Simulation summary

Ca2BiF (P2_1/c, monoclinic), (110) surface, film 10.6 angstroms in thickness / DFT-HSE06 / mean distance to the nearest neighbour: 2.491 Å / distance between the film's outermost nuclei: 9.067 Å / shortest distance between two atoms: 2.216 Å
SrCaScAgTe4 (P2/m) / DFT-HSE06 / density: 5.359 g/cm³ / mean distance to the nearest neighbour: 3.035 Å / lattice constant a: 7.561 Å / lattice constant b: 4.409 Å / lattice constant c: 7.791 Å / β of the conventional cell: 109.3 °
KZnP (P-6m2) / DFT-HSE06 / calculated band gap: 1.5 eV
Ba2Pd3Ga4Sn (C222, orthorhombic), substitutional K impurity at the Ba site (KBa), 1 of 6 replaced / DFT-HSE06 / density of states within about 0.4 eV of the Fermi level: 0.406 states/eV per atom
Ti3FeS6 (P-31c, trigonal), neutral Fe antisite on the Ti site (FeTi) (site 2 of 2), vs. pure elements, 40 atoms/cell / DFT-PBEsol / formation energy: 2.7 eV
AgCuIn2Se4 (I-42m, tetragonal), (100) surface, film 8.9 angstroms in thickness / r²SCAN+D3(BJ) / calculated band gap: 0.5 eV; vs experiment: AgCuIn2Se4 (alloy, I-42d): band gap 1.14 eV (film, optical absorption)
In5AlP6 (Pmm2, orthorhombic), neutral Al antisite on the P site (AlP) (site 3 of 4), 24 atoms per supercell / SCAN+rVV10 (remark: doubtful: the moment doesn't fit the electron count, so bands are partly filled on this k-mesh) / net spin moment of the cell: 1.178 μB / largest spin moment on one atom: 0.094 μB
Cu8Si (I4/mmm) / DFT (LDA) / density of states within about 0.2 eV of the Fermi level: 0.279 states/eV per atom
ilmenite-type ZnSnO3 (R-3, rhombohedral), (0001) surface, film 18.7 angstroms in thickness / HSE06@PBE / calculated smallest direct gap: 3.544 eV; vs experiment: bulk ZnSnO3 (R-3): band gap 3.7 eV (powder, optical absorption)
TaSn2S6 (C2/m) / DFT-PBEsol / calculated band gap: 0.0 eV
KLiSe (P4/nmm, tetragonal) / DFT-r2SCAN / shear modulus (Hill average): 16.39 GPa / Young's modulus (Hill average): 40.86 GPa / elastic constant C11: 54.01 GPa / elastic constant C12: 10.64 GPa / elastic constant C13: 17.83 GPa / elastic constant C33: 41.52 GPa
RbAlPH (P6_3mc, hexagonal), (11-20) surface, film 7.9 angstroms in thickness / WC / electron affinity: 1.4 eV
Ti2MnFePt2Al2 (P-4m2), neutral Al-on-Ti antisite, 32-atom cell, from the pure elements / SevenNet-l3i5 (machine-learned potential) / formation energy: 0.4 eV
BaN6 (P2_1/m, monoclinic), substitutional Ge impurity at the N site (GeN) (site 5 of 6), 1 of 48 replaced / AM05 / net spin moment of the cell: 1 μB / largest spin moment on one atom: 0.738 μB
Rb2SnI6 (P2_1/c, monoclinic) / MACE-MPA-0 (machine-learned potential) / formation energy: -1.0 eV per atom
Hg3Mg6Se4S2Te3 (Cm) / DFT-PBEsol / formation energy: -0.8 eV per atom